Simulation summary

According to r2SCAN, PdAu3(0001) surface (P63/mmc) (thickness t = 9.4 Å) has a mean distance to the nearest neighbour of 2.847 Å, a distance between the film's outermost nuclei of 7.143 Å and a shortest distance between two atoms of 2.830 Å.
At the vdW-DF level, a neutral sodium antisite on the bromine site in Na4BrI3 (Pm-3m) (32-atom cell, chemical potentials of the pure elements) shows a defect formation energy of 4.8 eV.
At the PBEsol level, MnPt3Cu(0 0 1) surface (Cmcm) (thickness t = 7.7 Å) (remark: not the ground state) shows a net moment of 0.8 μB per atom.
According to r2SCAN, Hf2IrCo2 (P4/mbm) has an energy of formation of -0.4 eV per atom.
At the HSE06 level, FrCuO(1 0 0) surface (Cmcm) (thickness t = 12.2 Å) shows a calculated smallest direct gap of 1.664 eV.
At the EAM (force field) level, TiAg4 (I4/m) shows a volume of 17 Å³ per atom.
At the MS-PBEl level, a thin (101)-oriented layer of YNi2Cu4 (thickness: approx. 8 Å, indexing: ordered cell, substitution: Au for outermost Cu) shows a density of states within about 0.2 eV of the Fermi level of 0.629 states/eV per atom.
At the r2SCAN level, the (001) surface of La5RuTe4 (I4/m) (12.8 Å film) shows a calculated band gap of 0.0 eV.
At the MEAM (force field) level, MnFe4Co (P3m1) shows an elastic constant C44 of 42.06 GPa, a Poisson's ratio (Hill average) of 0.370, a longitudinal speed of sound in a polycrystal of 5.527 km/s, a transverse speed of sound in a polycrystal of 2.508 km/s and an elastic Debye temperature of 370.4 K.
According to TASK, SnTeS4 (Pmn21) has a calculated band gap of 1.2 eV.
According to HSE06, zirconium oxide (C2/m) has a volume of 15 Å³ per atom. Experimentally, ZrO2 (P21/c) has a volume of 11.74 Å³/atom (diffraction).
At the r²SCAN+SOC level, a neutral scandium antisite on the silicon site (next to 6 Sc and 3 Zr) in ScZrSi (P-62m) (27-atom cell, chemical potentials of the pure elements) (remark: doubtful: it includes the strain energy of another functional's geometry) shows a defect formation energy of 3.7 eV.
According to HSE06, germanium on the zinc site in ilmenite-type zinc metatitanate (R-3) (site fraction 1/8) (remark: doubtful) has a calculated widest gap near the Fermi level of 2.690 eV. In the lab, undoped ZnTiO3 (R-3) shows a band gap of 3.1 eV.
At the LDA level, Y3ScAg2(1 0 1) surface (P4/mmm) (thickness t = 10.2 Å) shows a density of states within about 0.2 eV of the Fermi level of 1.231 states/eV per atom.
At the EAM (force field) level, Ni4Al(0 0 1) surface (I4/m) (thickness t = 7.1 Å) shows a surface energy of 2.1 J/m².
At the PBEsol level, Cu2SiSe2S (Cmc21) shows a mean electron mass of 0.13 electron masses.
According to PET-MAD-S 1.6 (machine-learned potential), aluminum orthovanadate (C2/m) has a bulk modulus of 162 GPa.
According to PBEsol, KHBr2 (I4/mcm) has an elastic constant C44 of 5.32 GPa, a Poisson's ratio (Hill average) of 0.268, a longitudinal speed of sound in a polycrystal of 2.729 km/s, a transverse speed of sound in a polycrystal of 1.535 km/s and an elastic Debye temperature of 169.2 K.
According to r2SCAN, Ag3Te (C2/m) has a density of states within about 0.4 eV of the Fermi level of 0.201 states/eV per atom.
At the vdW-DF3-opt1 level, MnP-type RhSb(0 0 1) surface (thickness t = 15.8 Å) (remark: doubtful: it includes the strain energy of another functional's geometry) shows a surface energy of 1.2 J/m².
According to r2SCAN, a neutral vacancy on the sulfur sublattice (site 1 of 3) in Ba3Nb2S7 (I4/mmm) (simulation box of 24 atoms) (remark: doubtful: the average over energy may be far from the value at the Fermi level itself, and can even change the other way) has a density of states within about 0.4 eV of the Fermi level of 0.466 states/eV per atom.
At the optPBE-vdW level, a neutral fluorine interstitial defect in Ac2ZnMnO6 (C2/m) (30-atom cell, chemical potentials of the pure elements) (remark: doubtful: it includes the strain energy of another functional's geometry) shows a defect formation energy of 1.0 eV.
According to r2SCAN, a neutral vacancy on the molybdenum sublattice in NbW5Mo2 (C2/m) (24-atom cell, chemical potentials of the pure elements) has a defect formation energy of 3.9 eV.
According to BEEF-vdW, LaRuCoB2(1 0 0) surface (I-4m2) (thickness t = 7.5 Å) has a work function of 4.2 eV.